DFT results

Crystal, Space group, Case, Theory, Remark, Mean electron mass [m_e], experiment
wolframite indium orthotantalate, P2/c, +0.5% (001) biaxial strain, PBEsol, -, 1.01, -
AgZnNbO₄ (silver zinc niobium oxide), I4̄, "biaxially strained by +1.5% in the (001) plane, cell otherwise fixed", r²SCAN, -, 0.63, -
ordered Rb₀.₇₅K₀.₂₅InSbH, R3m, -, r²SCAN, -, 0.09, -
wolframite-type magnesium wolframate, -, -, r2SCAN+rVV10, -, 2.30, -
HfZrPdS6, P1, -1% biaxial strain in the (010) plane, HLE16, doubtful, 0.86, -
RbSeO₂F, P2₁/m, -, HSE06, doubtful, 1.15, -
NaBe₄As₃ (sodium beryllium arsenide), R3̄m, -, PBEsol, -, 0.32, -
TlNaZn₃O₄ (thallium sodium zinc oxide), Cm, -, r²SCAN, -, 0.74, -
SrCaMgPAs, Cmc2₁, -, PBEsol, -, 0.32, -
MgPbZnSe₃ (magnesium lead zinc selenide), P3m1, -, TM, doubtful: the cell isn't fully relaxed, 0.24, -
MoSe2, P-6m2, at 1.5 GPa, LDA, -, 0.58, "MoSe2 (1H monolayer, P63/mmc): electron mass 0.8 m_e (monolayer, temperature dependence of Shubnikov-de Haas oscillation amplitude)"
MnBr2, P4/nbm, -, r²SCAN, -, 0.53, -
ordered PbS₀.₅Te₀.₅, I4̄2d, -, mTASK, -, 0.54, -
ordered ZnSe₀.₂Te₀.₈, Cm, +1% [001] uniaxial strain, r²SCAN, -, 0.11, -
γ-trisilicon tetranitride, Fd3̄m, +0.8% [110] uniaxial strain, PBEsol, -, 0.38, "Si3N4 (amorphous): electron mass 0.5 m_e (film, approximate value)"
LiScHf₂O₆ (lithium scandium hafnium oxide), R3, cell parameters taken from LiScPb₂O₆, PBEsol, -, 1.82, -